Computed values

Within DFT-PBEsol, ZrVRe (No. 74) is found to have a density of states within about 0.4 eV of the Fermi level of 0.674 states/eV per atom.

Within DFT-r2SCAN, ordered Hf<sub>0.5</sub>Zr<sub>1.5</sub>CN (No. 65) (1 + 1 superlattice) is found to have a mean distance from C to its 6 nearest neighbours of 2.316 Å.

Within DFT-PBEsol, Ba<sub>2</sub>TaSnO<sub>6</sub> (No. 123) (2 + 2 superlattice) is found to have a density of states within about 0.4 eV of the Fermi level of 0.153 states/eV per atom.

A 2D slab of molybdenum(IV) sulfide (two layers, parallel, S over a hollow) was studied in HSEsol (remark: doubtful), where its ionization potential equals 5.80 eV.

Li<sub>2</sub>CuHgSb<sub>2</sub> (No. 156) (4 + 4 superlattice) was studied in DFT-PBEsol, where its theoretical band gap equals 0.00 eV.

NbW (No. 221) (1 + 1 superlattice) was studied in PBE+SOC, where its density of states within about 0.4 eV of the Fermi level equals 0.660 states/eV per atom.

A 2D slab of cobalt diiodide was studied in rev-vdW-DF2, where its net moment equals 0.33 μB per atom.

Within PBE0, GdYO<sub>3</sub> (No. 156) is found to have a net moment of 1.40 μB per atom.

Within PET-MAD-S 1.6 (machine-learned potential), Nb<sub>6</sub>IrAu (No. 200) (1 + 1 superlattice) is found to have a volume of 17.4 Å³ per atom.

tungsten sulfoselenide (No. 160) (2 + 2 superlattice) was studied in vdW-DF-cx, where its theoretical band gap equals 0.74 eV. In the lab, WSeS (P3m1) shows an optical gap of 1.84 eV (film, 1 layer, photoluminescence band centre).

Within DFT-PBEsol, Mn6InGaC2 (Fm-3m) (1 + 1 superlattice) is found to have a density of 8.064 g/cm³, a mean distance to the nearest neighbour of 2.064 Å, a lattice constant a of 7.625 Å, a mean distance from In to its 12 nearest neighbours of 2.696 Å and a mean distance from Ga to its 12 nearest neighbours of 2.696 Å.

Within DFT-PBEsol, cubic barium fluoride is found to have a volume of 19.7 Å³ per atom. When it is measured, the volume is 19.86 Å³/atom (diffraction).

Within r2SCAN+rVV10, MoTeSe (No. 160) (remark: doubtful: it includes the strain energy of another functional's geometry) is found to have an energy of formation of -0.49 eV per atom.

ordered In<sub>0.25</sub>Ga<sub>0.25</sub>Al<sub>0.5</sub>As<sub>0.25</sub>P<sub>0.5</sub>Sb<sub>0.25</sub> (No. 6) (2 + 2 superlattice) was studied in DFT-PBEsol, where its density equals 4.260 g/cm³, its mean distance to the nearest neighbour equals 2.442 Å, its lattice constant a equals 7.080 Å, its lattice constant b equals 4.090 Å, its lattice constant c equals 13.59 Å and its β of the conventional cell equals 100.0 °.

Within PBE+D3(BJ), a 2D slab of indium monosulfide (two layers, parallel, S over S) is found to have a lattice constant a of 3.867 Å, a mean distance to the nearest neighbour of 2.534 Å, a height between the outermost atoms of 14.00 Å and a spacing of the two layers' centres of 8.809 Å.

Within DFT-PBE, Ti2CoRuPt2Cu2 (Pmmm, No. 47) (superlattice, 1/1 stacking) (remark: doubtful: it includes the strain energy of another functional's geometry) is found to have an energy of formation of -0.47 eV per atom.

Within RPBE, ordered CsVI<sub>1.5</sub>Br<sub>1.5</sub> (No. 187) (1 + 1 superlattice) (remark: doubtful) is found to have a hole mass (harmonic mean over directions) of 3.129 m_e.

ordered Mg<sub>0.25</sub>Cd<sub>0.25</sub>Zn<sub>0.5</sub>O (No. 123) (1 + 1 superlattice) was studied in DFT (LDA), where its energy of formation equals -1.84 eV per atom.

Within DFT (LDA), a 2D slab of tantalum(IV) sulfide is found to have a work function of 6.24 eV.

Hf<sub>2</sub>ZrCB<sub>2</sub> (No. 156) was studied in DFT-PBEsol, where its energy of formation equals -0.62 eV per atom.

Within DFT-r2SCAN, C15 SrPd<sub>2</sub> is found to have a density of states within about 0.4 eV of the Fermi level of 0.393 states/eV per atom.

Within DFT-r2SCAN, ordered ZnTe<sub>0.5</sub>Se<sub>0.5</sub> (No. 156) is found to have an energy of formation of -0.67 eV per atom.

Within MACE-MPA-0 (machine-learned potential), BaAl<sub>2</sub>PbSi (No. 156) is found to have an elastic constant C11 of 61.57 GPa, an elastic constant C12 of 25.17 GPa, an elastic constant C13 of 31.10 GPa, an elastic constant C33 of 52.62 GPa, an elastic constant C44 of -2.56 GPa and a highest zone-centre vibration of the computed cell of 332.1 cm⁻¹.

A sheet of Sb2Te3 was studied in PBE+D3(BJ)+SOC, where its ionization potential equals 4.86 eV.